Computed values

Task: estimate the r²SCAN result for RhPt₂Sn (P4/mmm, tetragonal) (-2.4% uniaxial strain along [110]).
Answer: volume 15.7 Å3/atom

Task: estimate the GGA-PBEsol result for FrAuSe (Cmcm, orthorhombic).
Answer: volume 40.1 Å3/atom

Task: estimate the r²SCAN result for TiRu₇ (Fmm2, orthorhombic).
Answer: volume 13.7 Å3/atom

Task: estimate the r²SCAN result for InAl₄As₄Bi (R3m, rhombohedral).
Answer: volume 25.7 Å3/atom

Task: estimate the SevenNet-0 (machine-learned potential) result for SrGaB₂O₆ (R3̄, rhombohedral).
Answer: volume 11.7 Å3/atom

Task: estimate the GGA-PBEsol result for LaTi₂Si₄ (I4/mmm, tetragonal).
Answer: volume 16.7 Å3/atom

Q: What does r²SCAN give for chalcostibite copper antimony disulphide (-1.6% uniaxial strain along [010])?
A: The volume is 20.9 Å3/atom.
Measurements on unstrained CuSbS2 (Pnma) find a volume of 20.69 Å³/atom (diffraction).

Q: What does PET-OMat-S (machine-learned potential) give for Ta3MoCo2 (Fmm2)?
A: The volume is 15.2 Å3/atom.

Q: What does HSE give for YCu₂As₂ (P3̄m1, trigonal)?
A: The volume is 18.8 Å3/atom.

Q: What does PET-MAD-S 1.6 (machine-learned potential) give for MgAuZn₂ (I4/mmm, tetragonal)?
A: The volume is 15.8 Å3/atom.

Task: estimate the SevenNet-l3i5 (machine-learned potential) result for Ni2CuAl4 (I4/mmm).
Answer: volume 13.7 Å3/atom

Task: estimate the r²SCAN result for ordered Si₀.₅Ge₀.₁₂₅Sn₀.₃₇₅ (Pmm2, orthorhombic) (+0.8% biaxial strain in the (010) plane).
Answer: volume 25.8 Å3/atom

Task: estimate the PET-OMat-S (machine-learned potential) result for MoGe₂C₃ (P3m1, trigonal).
Answer: volume 12.5 Å3/atom

Q: What does r2SCAN+D3(BJ) give for selenium oxydifluoride (SeOF₂) (P2₁/m, monoclinic) (remark: doubtful)?
A: The volume is 15.7 Å3/atom.
In the lab, SeOF2 (Pca21) shows a volume of 16.44 Å³/atom (diffraction).

Q: What does r²SCAN give for Y₃LuGa₄ (Cm, monoclinic)?
A: The volume is 23.4 Å3/atom.

Task: estimate the WC result for La₃ZnIn₂ (P4/mmm, tetragonal).
Answer: volume 28.2 Å3/atom